Calculated properties

crystal; observed; theory; result
demicheleite-(Cl) (BiSCl); a = 7.75, b = 3.994, c = 9.976 Å (powder X-ray diffraction, on the paper's own axes); PBE+D3; "a-axis lattice constant 7.792 angstrom; b lattice parameter 3.991 angstrom; lattice parameter c 9.769 angstrom"
cubic KNbO3; C44 90 GPa (cubic, high-temperature cubic phase); DFT (PBEsol); "elastic constant C33 418 GPa; elastic constant C44 94.2 GPa; elastic constant C66 94.2 GPa"